ScInCu₂Se₃S [P1, no. 1]; DFT-HSE06; calculated minimum direct band gap 2.010 eV
CsO [Cmce], +1.5% uniaxial strain along [010]; DFT (LDA); calculated minimum direct band gap 1.916 eV
GeSi3 [P-4m2], at 3 GPa; GW (G₀W₀@PBE); calculated minimum direct band gap 1.061 eV
silver aluminum disulfide (AgAlS₂) [R3̄m, no. 166]; DFT-HSE06; calculated minimum direct band gap 3.179 eV [measured: AgAlS2 (I-42d): band gap = 3.13 eV (single crystal, room-temperature gap)]
BiSbSeTe₂ [C2/m, no. 12]; HSE12s; calculated minimum direct band gap 0.497 eV
Ga₃AgAs₂S₂ [P4̄m2, no. 115], at the lattice parameters of AgGa₃As₂Se₂; LC-ωPBE; calculated minimum direct band gap 5.772 eV
CuKSe [P6₃/mmc, no. 194]; DFT-HSE06; calculated minimum direct band gap 1.324 eV
Al₂InNAs₂ [Imm2, no. 44]; HISS+SOC; calculated minimum direct band gap 1.259 eV